Benchmark for KSb2F7 (P21/c)

### Volume
| source | value | notes |
|---|---|---|
| r²SCAN+rVV10 | 15.89 Å³/atom | calculated |
| expt. | 16.87 Å³/atom | diffraction |